Simulation summary

When cubic BGdNi3 (Pm-3m) is calculated with PBEsol, the formation energy is -0.38 eV/atom.
When Cu3Au-type Au3Pd is calculated with rSCAN (remark: doubtful: it includes the strain energy of another functional's geometry), the formation energy is -0.06 eV/atom. When Au3Pd (alloy, Fm-3m) is measured, the formation enthalpy is -32 kJ/mol (298 K, direct reaction calorimetry).
When orthorhombic cesium lead triiodide (CsPbI3) (Amm2) is calculated with PBEsol, the volume is 47.2 Å³/atom. As measured, CsPbI3 (Pnma) has a volume of 47.46 Å³/atom (295 K, diffraction).
When Sr2GaMnO5F (Pmmm) is calculated with PBEsol (remark: not the ground state), the longest distance from Sr to its first shell of neighbours is 2.806 Å.
When monoclinic AsPS6Sb2 (Cm) is calculated with PBE, the mean electron effective mass is 0.55 m_e.
We ran HSE06@PBE on monoclinic ordered GeS0.125Se0.875 (Pm) (-2.4% (001) biaxial strain) and found that its calculated smallest direct gap is 1.059 eV.
When trigonal Ge2PtZn (P-3m1) (at the lattice parameters of PtZnSn2) is calculated with LDA, the density of states at the Fermi level is 0.426 states/eV per atom and the mean Fermi velocity is 7.087 10⁵ m/s.
When trigonal ordered Sn0.875Si0.125 (P3m1) is calculated with MACE-MPA-0+D3(BJ) (machine-learned potential), the formation energy is 0.05 eV/atom.
When triclinic RuSb4 (P-1) is calculated with PBE (remark: doubtful: the gap is so narrow that the bands may be crossed or inverted), the calculated smallest direct gap is 0.148 eV.
We ran PW91 on rhombohedral germanium monoselenide (R3m) and found that its volume is 23.5 Å³/atom. Experimentally, GeSe (Pnma) has a volume of 22.57 Å³/atom (diffraction).
When a free-standing 2D crystal of zinc thioaluminate (ZnAl2S4) is calculated with PBEsol, the lowest optical phonon at the zone centre (negative if imaginary) is 43.55 cm⁻¹.
We ran PET-MAD-S 1.6 (machine-learned potential) on monoclinic Al2Ga5InP8 (Cm) and found that its bulk modulus is 78 GPa.
We ran rev-vdW-DF2 on a sheet of Mo3WTe8 and found that its calculated band gap is 0.00 eV.
When CoNi5O6 (P-3m1) (-1.2% biaxial strain in the (0001) plane) is calculated with PBEsol, the density of states within about 0.4 eV of the Fermi level is 0.306 states/eV per atom, the spin polarisation near the Fermi level is -53.04 %, the largest spin moment on one atom is 2.322 μB, the energy relative to the unstrained cell is 1.963 meV/atom and the mean in-plane stress, positive in tension is -2.703 GPa.
When trigonal ordered Hg0.5Zn0.5Se (P3m1) (38% unlike-species pairs, P3m1 ordering) is calculated with PBEsol, the energy relative to the P3m1 order with 25% unlike pairs is 0.402 meV/atom.
When a sheet of GeS2 (+1.6% biaxial strain in its plane) is calculated with HSE06, the calculated smallest direct gap is 2.668 eV.